SrCo2(AsO4)2 (P-3, no. 147) by r2SCAN+U -> enthalpy of formation -1.80 eV/atom
HfMoN2 (Pnma, no. 62) by hybrid DFT (HSE06) (remark: without scattering by electrons; metallic, and in good metals electrons carry most of the heat; the lattice part leaves out scattering by electrons, so may be too high) -> lattice thermal conductivity κa at 300 K (Boltzmann transport, HSE06 hybrid functional) 12.02 W/m·K, lattice thermal conductivity along the b axis at 300 K from the Boltzmann transport equation with HSE06 25.51 W/m·K, HSE06 lattice thermal conductivity κ_lat in the c direction at 300 K from the phonon Boltzmann equation 11.15 W/m·K, HSE06-BTE average κ_lat at 300 K with no isotope scattering 17.30 W/m·K, lattice thermal conductivity along the most conductive direction at 300 K from the Boltzmann transport equation with HSE06 25.51 W/m·K
zinc-blende Ge0.5Si0.5 by DFT (r2SCAN) -> enthalpy of formation 0.01 eV/atom
Li2CN2 (I4/mmm, no. 139) by DFT (r2SCAN) -> volume 11.7 A^3/atom; vs expt.: volume 11.78 Å³/atom (diffraction)
ullmannite-type BiIrSe by DFT (r2SCAN) -> energy separation to the next conduction band at the CBM 0.04 eV, smallest energy separation to the next band among states near the valence band maximum 0.25 eV, mh* along the lightest direction 0.41 m0, maximum eigenvalue of the hole effective-mass tensor 0.41 m0, absolute VBM offset between spin channels 0.00 eV, VB1–VB2 splitting at the VBM 0.55 eV
thortveitite-type In2Ge2O7 (C2/m) by strained cells' stresses (r2SCAN) -> P-wave modulus M as provided to AMSET 222 GPa
Ta3VSe6 (P6322, no. 182) by r2SCAN+rVV10 (remark: the magnetic order is undecided) -> highest magnetic moment on any atom 1.96 μB, spontaneous magnetization 0.00 T, magnitude of the spin polarisation of the Fermi-level density of states 0.00 %, energy change from FM to the most stable non-FM ordering -2 meV per magnetic atom
PbAlIO6 (P312) by r2SCAN+rVV10 -> density 6.34 g/cc, energy relative to competing phases -35 meV per atom, E_coh per atom 4.30 eV/atom
SrRh2B2 (I4/mmm, no. 139) by DFT (r2SCAN) -> modulus of rigidity (G) 65 GPa, Young's modulus E 161 GPa
calcium-ferrite-type CaCo2O4 by DFT (r2SCAN) -> density 5.66 g/cc, energy relative to competing phases 33 meV per atom, E_coh per atom 5.16 eV/atom
ordered MgSiSb1.5P0.5 (C2, no. 5) by r2SCANh (remark: without LO-TO splitting) -> ω_max(Γ) 440 cm-1
CuAu-ordered InGaP2 (P-4m2) by hybrid DFT (HSE06) -> volume 22.9 A^3/atom
Y3As2Se (Immm, no. 71), (105) face by DFT (r2SCAN) -> work function φ 3.00 eV
Ta5B6 (Cmmm), (101) surface by DFT (r2SCAN) -> surface formation energy 3.09 J/m²
Ho5Pt2Te2 (Cmce) by hybrid DFT (HSE06) (remark: 4f levels left out) -> calculated bandgap energy 0.00 eV
YSb3S6 (P21/m, no. 11), (10-1) face by r2SCAN+rVV10 -> IP 5.68 eV
Cs2AgBiCl6 double perovskite (Fm-3m) by r2SCAN+rVV10 -> density 4.29 g/cc, energy relative to competing phases -18 meV per atom, E_coh per atom 3.14 eV/atom
spinel CuCr2S4 by DFT (r2SCAN) -> net magnetization 0.73 μB/atom; vs expt.: saturation moment per atom 0.654 μB (normal spinel)
Ho3P2S (Immm) by DFT (r2SCAN) -> enthalpy of formation -2.08 eV/atom
stannite CuZn2InSe4, temperature: 300, mass of: Se, mass: 32.1 by Boltzmann equation in the hybrid HSE06, with Se's mass set to 32.1 -> off-diagonal share of the phonon thermal conductivity at 300 K in an HSE06 BTE calculation with the mass of one atomic species changed 0.86 %, Γ_4ph/Γ_total of heat-carrying modes (300 K, BTE, HSE06, modified mass for one element) 21.6 %, phonon mean free path at 50% cumulative lattice thermal conductivity at 300 K (BTE, HSE06, one element's mass changed) 251.3 nm, lattice thermal conductivity along the a axis at 300 K from the Boltzmann transport equation using HSE06, with the mass of one element altered 12.55 W/m·K, lattice thermal conductivity along the b axis at 300 K from the Boltzmann transport equation in HSE06 with the atomic mass of one element changed 12.55 W/m·K, lattice thermal conductivity along the c axis at 300 K (BTE, HSE06) with the atomic mass of one element altered 12.52 W/m·K
Cd4GeSe6 (Cc, no. 9) by r2SCAN's bands fitted to HSE06's (with spin-orbit coupling) -> input bandgap (HSE06+SOC) 1.57 eV
InAsO3 (Pnma) by DFT (r2SCAN) -> ε_elec from r2SCAN 4.67
Pb2Ti4O9F2 (C2/m, no. 12) by r2SCAN+U -> modulus of rigidity (G) 61 GPa, Young's modulus E 158 GPa
NdCu2Si2 (I4/mmm, no. 139) by DFT (r2SCAN) -> density 6.65 g/cc, energy relative to competing phases -77 meV per atom, DOS(EF) 0.24 per eV per atom
Li2Dy3Ga9 (Immm, no. 71) by DFT (r2SCAN) -> volume 18.2 A^3/atom
NaZn2GaTe4 (I-42m) by hybrid DFT (HSE06) -> calculated bandgap energy 1.98 eV
YZrB4 (P6/mmm, no. 191) by DFT (r2SCAN) -> density 5.55 g/cc, energy relative to competing phases -5 meV per atom, E_coh per atom 6.60 eV/atom, DOS(EF) 0.23 per eV per atom
alpha-BiTaO4, temperature: 600, bands: hse06, doping: 19 by r2SCAN's bands fitted to HSE06's (with spin-orbit coupling) -> signed HSE06+SOC energy gap of the underlying bands (negative = overlap) 4.16 eV
BaCdS2 (Pnma) by a thermal average over PBEsol's bands (fitted to HSE06's) -> electron conductivity effective mass (HSE06) 0.334 m0
CsCu3TiSe4 (P21/m, no. 11) by DFT (r2SCAN) -> density 5.07 g/cc, energy relative to competing phases -15 meV per atom, E_coh per atom 3.90 eV/atom
Cd2ZnSe3 (Imm2, no. 44) by DFT (r2SCAN) -> calculated bandgap energy 1.19 eV; vs expt.: Cd2ZnSe3 (alloy, P63mc): band gap 1.99 eV (295 K, photoluminescence)
cristobalite-type PON (I212121, no. 24), temperature: 300, mass of: O, mass: 64.0 by Boltzmann equation in the hybrid HSE06, with O's mass set to 64 -> off-diagonal share of the phonon thermal conductivity at 300 K in an HSE06 BTE calculation with the mass of one atomic species changed 0.42 %, Γ_4ph/Γ_total of heat-carrying modes (300 K, BTE, HSE06, modified mass for one element) 9.6 %, phonon mean free path at 50% cumulative lattice thermal conductivity at 300 K (BTE, HSE06, one element's mass changed) 33.1 nm, lattice thermal conductivity along the a axis at 300 K from the Boltzmann transport equation using HSE06, with the mass of one element altered 24.60 W/m·K, lattice thermal conductivity along the b axis at 300 K from the Boltzmann transport equation in HSE06 with the atomic mass of one element changed 33.09 W/m·K, lattice thermal conductivity along the c axis at 300 K (BTE, HSE06) with the atomic mass of one element altered 23.61 W/m·K